{"formula": "Na4K3RbS4", "sg": "I4mm", "case": "shear strain of +1.8% between the [100] and [001] directions", "xc": "HSE06", "calculated min. direct gap [eV]": 3.524}
{"formula": "Li2CsF3", "sg": "I4/mmm", "xc": "HSE06", "calculated min. direct gap [eV]": 9.448}
{"formula": "LaNaTe2", "sg": "R-3m", "xc": "HSE06", "calculated min. direct gap [eV]": 2.854}
{"formula": "NaSnAs", "sg": "R3m", "xc": "HSE06", "calculated min. direct gap [eV]": 1.090, "experimental value": "NaSnAs (P63mc): smallest direct gap = 0.76 eV (powder, diffuse reflectance)"}
{"formula": "Ga4P3As", "sg": "P-43m", "case": "constrained to the Ga4P3Sb lattice", "xc": "r2SCAN50", "calculated min. direct gap [eV]": 3.972}
{"formula": "La2CSe", "sg": "P63/mmc", "xc": "HSE12s", "calculated min. direct gap [eV]": 0.460, "direction-averaged hole mass m_h (harmonic mean) [m0]": 0.424}
{"formula": "chalcopyrite AgFeSe2", "sg": "I-42d", "xc": "HSE06", "calculated min. direct gap [eV]": 1.821, "maximum atom-resolved spin moment [Bohr magnetons]": 3.796}
{"formula": "ZnCs2Cl2Br2", "sg": "I4/mmm", "case": "constrained to the Cs2CdCl2Br2 lattice", "xc": "r2SCAN0+SOC", "calculated min. direct gap [eV]": 5.284}
{"formula": "InScY2N4", "sg": "Cmmm", "case": "(001) in-plane biaxial strain of +2.4%", "xc": "HSE06", "calculated min. direct gap [eV]": 1.746}
{"formula": "PbSrF6", "sg": "R-3m", "case": "constrained to the SrGeF6 lattice", "xc": "TASK", "calculated min. direct gap [eV]": 5.205}
{"formula": "SnGe3S4", "sg": "Pm", "xc": "TASK", "calculated min. direct gap [eV]": 1.802, "experimental value": "Ge0.75Sn0.25S (Pnma): smallest direct gap = 1.43 eV (nanostructure, diffuse reflectance)"}
{"formula": "Sc2S3", "sg": "Pnma", "xc": "HISS", "calculated min. direct gap [eV]": 1.416, "experimental value": "Sc2S3 (Fddd): band gap = 2.8 eV"}
{"formula": "AlGa3BP5", "sg": "Imm2", "case": "constrained to the Ga3AlBAs5 lattice", "xc": "PBEsol", "calculated min. direct gap [eV]": 0.809}
{"formula": "Cs4FrHBr4", "sg": "I4/m", "case": "+1.5% [100] uniaxial strain", "xc": "DD-r2SCANH+SOC", "calculated min. direct gap [eV]": 5.856}
{"formula": "Sb4Se4TeS", "sg": "P2/m", "xc": "HSE06+D3(BJ)", "calculated min. direct gap [eV]": 0.170}
{"formula": "wolframite-type WMgO4", "sg": "P2/c", "case": "shear strain of +2.25% between the [100] and [010] directions", "xc": "HSEsol", "calculated min. direct gap [eV]": 4.882, "experimental value": "unstrained WMgO4 (wolframite, monoclinic, P2/c): band gap = 4.06 eV"}
{"formula": "alpha-Si3N4", "case": "shear strain of +2.25% between the [0001] and [11-20] directions", "xc": "GFN1-xTB (tight binding)", "calculated min. direct gap [eV]": 4.789, "experimental value": "unstrained Si3N4 (P31c): optical gap = 5.6 eV (powder, diffuse reflectance edge)"}
{"formula": "Si3GeSn2", "sg": "I-4m2", "case": "(001) in-plane biaxial strain of +2%", "xc": "r2SCANh", "calculated min. direct gap [eV]": 0.598}
{"formula": "Hg2MgSeTe2", "sg": "Imm2", "case": "at 3 GPa", "xc": "r2SCANh+SOC", "calculated min. direct gap [eV]": 0.747}
{"formula": "AlN", "sg": "R3m", "xc": "r2SCAN0", "calculated min. direct gap [eV]": 6.750, "experimental value": "AlN (F-43m): smallest direct gap = 5.93 eV (film, spectroscopic ellipsometry)"}
{"formula": "LaSbO4", "sg": "I41/a", "xc": "HSE06", "calculated min. direct gap [eV]": 4.680, "Voigt–Reuss–Hill shear modulus [GPa]": 43.95, "Hill Young's modulus E_H [GPa]": 117.6, "C11 [GPa]": 204.4, "C12 [GPa]": 113.8, "C13 [GPa]": 75.20}
{"formula": "Ga3PO7", "sg": "R3m", "case": "constrained to the Al3PO7 lattice", "xc": "r2SCAN+rVV10", "calculated min. direct gap [eV]": 5.169}
{"formula": "ScYF6", "sg": "Fm-3m", "case": "constrained to the YGaF6 lattice", "xc": "SCAN", "calculated min. direct gap [eV]": 8.149}
{"formula": "MgAs2", "sg": "I4122", "case": "shear strain of +5.4% between the [110] and [001] directions", "xc": "rSCAN", "calculated min. direct gap [eV]": 1.110}
{"formula": "Cd2MgSTe2", "sg": "Cm", "xc": "HSE06", "calculated min. direct gap [eV]": 1.899}
{"formula": "AlGa2BSb4", "sg": "I-42m", "xc": "r2SCAN", "calculated min. direct gap [eV]": 0.995}
{"formula": "Cd5Mg2STe6", "sg": "R3m", "case": "(0001) in-plane biaxial strain of +2.4%", "xc": "HSE06", "calculated min. direct gap [eV]": 1.328, "strain energy [meV per atom]": 8.424, "direction-averaged in-plane stress σ_ip (positive for tension) [GPa]": 1.651}
{"formula": "NaNCO", "sg": "R-3", "case": "constrained to the AgNCO lattice", "xc": "PBEsol", "calculated min. direct gap [eV]": 5.045}
{"formula": "InNbO4", "sg": "Pnc2", "case": "-2.4% biaxial strain in the (001) plane", "xc": "DD-r2SCANH", "calculated min. direct gap [eV]": 5.867}
{"formula": "CdI2-type SiS2", "sg": "P-3m1", "case": "+0.75% uniaxial strain along [11-20]", "xc": "LDA", "calculated min. direct gap [eV]": 1.807}
{"formula": "Sc2SrO4", "sg": "Ama2", "case": "(010) in-plane biaxial strain of +0.5%", "xc": "r2SCAN+SOC", "calculated min. direct gap [eV]": 4.150}
{"formula": "2H-ScCuO2", "sg": "P63/mmc", "case": "-1% uniaxial strain along [1-100]", "xc": "HSE12", "calculated min. direct gap [eV]": 4.198, "experimental value": "unstrained ScCuO2 (3-layer polytype, R-3m): optical gap = 3.88 eV (powder, UV-vis absorption spectra)"}